DFT results

Task: estimate the HSE06+D3(BJ) result for InGaTe<sub>3</sub> [Cmc2<sub>1</sub>, #36] (+3% uniaxial strain along [100]).
Answer: computed minimum vertical band gap 1.028 eV, ΔE vs. the undeformed cell 4.924 meV per atom and uniaxial stress (+ tensile, − compressive) 1.680 GPa

Q: What does MS-B86bl give for PdCl<sub>4</sub> [I4<sub>1</sub>md, #109] (remark: doubtful: it relaxed to a cell whose proportions differ from the given one's by over 8%)?
A: The computed minimum vertical band gap is 0.450 eV.

Q: What does DD-RSH-CAM give for SiBr<sub>4</sub> [I-42m, #121]?
A: The computed minimum vertical band gap is 7.874 eV.

Task: estimate the vdW-DF3-opt1 result for In2AlGaS4 [C2].
Answer: computed minimum vertical band gap 0.757 eV

Q: What does TASK give for Ga<sub>2</sub>Al<sub>3</sub>N<sub>5</sub> [I4/mmm, #139]?
A: The computed minimum vertical band gap is 4.304 eV.
In the lab, Ga2Al3N5 (alloy, P63mc) shows a band gap of 5.0 eV (film, 10 K, band-edge photoluminescence peak).

Q: What does DFT-HSE06 give for Pb<sub>2</sub>STe [R-3m, #166]?
A: The computed minimum vertical band gap is 0.912 eV.

Q: What does evGW0@PBEsol give for Be3CdZn2Te6 [P3m1]?
A: The computed minimum vertical band gap is 2.404 eV.

Task: estimate the DFT-HSE06 result for ZnSiSe<sub>3</sub> [R-3, #148].
Answer: computed minimum vertical band gap 1.839 eV, directionally averaged hole effective mass (harmonic mean) 0.362 mₑ, G<sub>H</sub> 15.27 GPa, aggregate Young's modulus Y (VRH) 38.89 GPa, second-order elastic constant C<sub>11</sub> 149.2 GPa and second-order elastic constant C<sub>12</sub> 56.45 GPa

Task: estimate the DD-PBE0 result for Ca<sub>2</sub>SSe [R-3m, #166] (-0.75% uniaxial strain along [0001]).
Answer: computed minimum vertical band gap 4.247 eV

Task: estimate the DFT-HSE06 result for GeSiO<sub>4</sub> [Cmmm, #65] (+1% biaxial strain in the (001) plane).
Answer: computed minimum vertical band gap 5.113 eV

Q: What does DFT-HSE06 give for In2TaNbO8 [P2]?
A: The computed minimum vertical band gap is 5.163 eV.

Task: estimate the DFT-HSE06 result for KNa<sub>2</sub>MgH<sub>5</sub> [Immm, #71].
Answer: computed minimum vertical band gap 4.479 eV

Task: estimate the DFT (LDA) result for Ag<sub>4</sub>S<sub>3</sub>O<sub>3</sub> [P1, #1] (+2% biaxial strain in the (100) plane) (remark: doubtful: the gap is so narrow that the bands may be crossed or inverted).
Answer: computed minimum vertical band gap 0.106 eV

Q: What does DFT-HSE06 give for Ga<sub>3</sub>Al<sub>2</sub>AsSb<sub>4</sub> [Imm2, #44]?
A: The computed minimum vertical band gap is 0.974 eV.

Task: estimate the mBJ result for GaAlO<sub>3</sub> [R3c, #161].
Answer: computed minimum vertical band gap 6.032 eV
Experimentally, GaAlO3 (alloy, R-3c) has a band gap of 6.45 eV (film, XPS energy-loss onset).

Q: What does DFT-HSE06 give for Ti<sub>2</sub>Se<sub>3</sub> [R-3c, #167] (+0.5% biaxial strain in the (0001) plane) (remark: doubtful)?
A: The computed minimum vertical band gap is 0.963 eV.

Task: estimate the DFT-HSE06 result for Al<sub>3</sub>AsSb<sub>2</sub> [I-4m2, #119] (-3.6% biaxial strain in the (001) plane).
Answer: computed minimum vertical band gap 1.604 eV

Q: What does DFT-r2SCAN give for Ag2ZnSiS4 [I-4] (on the lattice of Ag2ZnGeS4)?
A: The computed minimum vertical band gap is 2.167 eV.
When unstrained Ag2ZnSiS4 (Pc) is measured, the optical gap is 3.28 eV (at an unstated temperature, by diffuse reflectance spectroscopy).

Task: estimate the DFT-r2SCAN result for GaAl<sub>3</sub>Sb<sub>4</sub> [P-4m2, #115].
Answer: computed minimum vertical band gap 1.229 eV

Task: estimate the optPBE-vdW result for β-Li<sub>3</sub>Sb (+3.6% shear strain between [110] and [001]).
Answer: computed minimum vertical band gap 2.205 eV
When Li3Sb (Fm-3m) is measured, the smallest direct gap is 3.1 eV (film, optical).

Task: estimate the PBE0 result for Sb<sub>4</sub>Al<sub>4</sub>P<sub>3</sub>As<sub>5</sub> [Cm, #8].
Answer: computed minimum vertical band gap 1.615 eV

Task: estimate the DFT-HSE06 result for Rb2Li2SnO4 [C2/m].
Answer: computed minimum vertical band gap 4.582 eV

Q: What does DFT-HSE06 give for CdAs2 [Pna21]?
A: The computed minimum vertical band gap is 1.624 eV.

Q: What does DFT-HSE06 give for Bi<sub>2</sub>O<sub>2</sub>Se [I4/mmm, #139] (at 10 GPa)?
A: The computed minimum vertical band gap is 2.325 eV.